{"compound": "Janus SnSSe", "space_group": "P3m1, no. 156", "system": "2D sheet, 2 layers", "method": "LDA", "remark": "doubtful", "ionisation energy [eV]": 6.77}
{"compound": "AlBP2", "space_group": "P-4m2, no. 115", "method": "PW91", "calculated widest gap in the density of states around EF [eV]": 0.819, "calculated energy separation between the highest filled and lowest empty states [eV]": 0.819}
{"compound": "(11-20)-oriented CaGaGeH surface", "space_group": "P3m1, no. 156", "system": "10.4 Å film", "method": "r2SCAN", "ionisation energy [eV]": 4.26}
{"compound": "rhombohedral bismuth(III) selenide", "method": "r2SCAN+D3(BJ)", "hole eff. mass (directional harmonic avg.) [m₀]": 0.282, "observed": "hole mass = 0.12 m_e"}
{"compound": "HfTi2VO8", "space_group": "Cmm2, no. 35", "system": "Bi_Ti (site 2 of 2), 1 in 4", "method": "PBEsol", "mean density of states in a window of roughly ±0.4 eV centred on EF [states/eV per atom]": 0.189, "electron spin polarization in an energy window around EF [%]": 66.82, "total spin moment per cell [μB]": 1, "maximum spin magnetic moment on a single atom [μB]": 0.422}
{"compound": "(11-20)-oriented NaNCO surface", "space_group": "R3m, no. 160", "system": "5.2 Å film", "method": "HSE06@PBE", "calculated energy band gap [eV]": 5.71}
{"compound": "(0001)-oriented praseodymium(III) oxide surface", "space_group": "P-3m1, no. 164", "system": "5.9 Å film", "method": "PBEsol", "workfunction [eV]": 3.21, "observed": "Pr2O3 (phase not stated): work function = 2.8 eV (apparent (Richardson) work function, thermionic emission)"}
{"compound": "InGa3PBi3", "space_group": "R3m, no. 160", "method": "r2SCAN", "remark": "doubtful: it includes the strain energy of another functional's geometry", "heat of formation [eV/atom]": -0.07}
{"compound": "(1 1 0)-oriented K2Zn6O7 surface", "space_group": "P42/mnm, no. 136", "system": "7.7 Å film", "method": "WC", "remark": "doubtful: it includes the strain energy of another functional's geometry", "surface energy per unit area [J m-2]": 0.97}
{"compound": "(1 0 0)-oriented La2Sb surface", "space_group": "I4/mmm, no. 139", "system": "7.0 Å film", "method": "PET-MAD-S 1.6 (machine-learned potential)", "surface energy per unit area [J m-2]": 0.86}
{"compound": "Sc4COCl4", "system": "neutral C_Cl (site 1 of 2) in a sheet, 20-atom cell, from the pure elements", "method": "r2SCAN", "remark": "doubtful: it includes the strain energy of another functional's geometry", "E_form [eV]": 5.10}
{"compound": "AlGaB2N4", "space_group": "Amm2, no. 38", "method": "r2SCAN+D3(BJ)", "calculated energy band gap [eV]": 3.70}
{"compound": "Sb6SSe4Te4", "space_group": "Cm", "system": "sheet, 1 layer", "method": "LDA", "CBM effective mass [m₀]": 0.11}
{"compound": "Ag2GeS3", "space_group": "Cmc21", "method": "PET-MAD-S 1.6 (machine-learned potential)", "volume per atom [Å3/atom]": 22.4, "observed": "volume = 22.06 Å³/atom (diffraction)"}
{"compound": "aluminium chloride", "space_group": "C2/m, no. 12", "system": "2D sheet, 2 layers", "method": "optB88-vdW", "ionisation energy [eV]": 8.10}
{"compound": "L12 PdNi3", "space_group": "Pm-3m, no. 221", "method": "PBE", "mean density of states in a window of roughly ±0.2 eV centred on EF [states/eV per atom]": 1.686, "mean Fermi velocity ⟨vF⟩ [10⁵ m/s]": 2.522, "electron spin polarization in an energy window around EF [%]": -79.00, "maximum spin magnetic moment on a single atom [μB]": 0.725}
{"compound": "(0 0 1)-oriented rocksalt silver chloride surface", "system": "16.3 Å film", "method": "PBE0@PBE", "calculated energy band gap [eV]": 3.24, "observed": "bulk AgCl (Fm-3m): band gap = 3.2 eV (298 K)"}
{"compound": "Sn", "space_group": "Fm-3m", "system": "(111) surface, 10.9 Å film", "method": "PBEsol", "mean density of states in a window of roughly ±0.2 eV centred on EF [states/eV per atom]": 0.550}
{"compound": "(0 1 0)-oriented AgGaSeTe surface", "space_group": "Cc, no. 9", "system": "12.9 Å film", "method": "vdW-DF-cx", "calculated energy band gap [eV]": 1.22}
{"compound": "(1 0 0)-oriented PdNiGe2 surface", "space_group": "Pmn21, no. 31", "system": "3.5 Å film", "method": "PBEsol", "mean density of states in a window of roughly ±0.2 eV centred on EF [states/eV per atom]": 0.607}
{"compound": "(11-20)-oriented PtHg2GaPb2 surface", "space_group": "R-3m, no. 166", "system": "7.1 Å film", "method": "r2SCAN", "workfunction [eV]": 4.07}
{"compound": "(1 1 0)-oriented ZrTaC2 surface", "space_group": "P4/mmm, no. 123", "system": "6.9 Å film", "method": "PBEsol", "workfunction [eV]": 3.47}
{"compound": "Sn2PbGe3Se6", "system": "2D sheet", "method": "PBE", "mixing energy relative to isostructural SnGeSe2 and PbGeSe2 sheets [meV/atom]": -0.389}
{"compound": "(11-20)-oriented CaCd2As2 surface", "space_group": "P-3m1, no. 164", "system": "4.4 Å film", "method": "PBEsol", "surface energy per unit area [J m-2]": 0.67}